crystal & symmetry & system & observed & theory & remark & result \\
\hline
HfTiB4 & P6/mmm & +3.6% uniaxial strain along [0001] & - & MACE-MPA-0 (machine-learned potential) & without LO-TO splitting & highest Γ-point phonon frequency 790 cm^-1 \\
PdCo3 & P-6m2 & - & - & rSCAN & - & DOS within ~0.2 eV of EF 0.824 states/eV per atom; avg. Fermi velocity vF 3.549 10⁵ m/s; near-EF spin polarization -66.37 %; largest local spin magnetic moment μ_spin 1.971 Bohr magnetons \\
PtCo2Al6 & P4/mmm & at 8 GPa & - & DFT (PBE) & - & DOS within ~0.2 eV of EF 0.487 states/eV per atom \\
α-Al2O3 & - & -2.4% biaxial strain in the (0001) plane & unstrained Al2O3 (R-3c): band gap = 8.8 eV & LAK & - & calculated energy band gap 7.58 eV \\
Ba2ZrSnO6 & Fm-3m & - & - & WC & - & reciprocal of the direction-averaged inverse hole effective mass 1.174 m_0 \\
MoRu & P4/mmm & - & - & DFT (PBEsol) & - & volume per atom 14.3 Å³/atom \\
WMoSe2Te2 & P-6m2 & +2.4% biaxial strain in the (0001) plane & - & rev-vdW-DF2 & - & frequency of the lowest Γ-point optical mode (negative values denote imaginary frequencies) 23.82 cm^-1 \\
CdSnO2 & P21/m & - & - & DFT (r2SCAN) & - & reciprocal of the direction-averaged inverse hole effective mass 0.868 m_0 \\
Ta2NbCN2 & Amm2 & - & - & DFT (PBE) & - & DOS within ~0.2 eV of EF 0.238 states/eV per atom \\
In3Ga3P5As & P3m1 & - & - & DFT (PBEsol) & doubtful: the gap is so narrow that the bands may be crossed or inverted & calculated energy band gap 0.06 eV \\
GaAlN2 & R-3m & - & - & PET-OMat-S (machine-learned potential) & - & volume per atom 9.1 Å³/atom \\
tetragonal rutile SnO2 & - & +2% biaxial strain in the (110) plane, other dimensions held & SnO2 (P42/mnm): band gap = 3.5 eV (n-type electrode) & HSEsol & - & calculated energy band gap 2.26 eV \\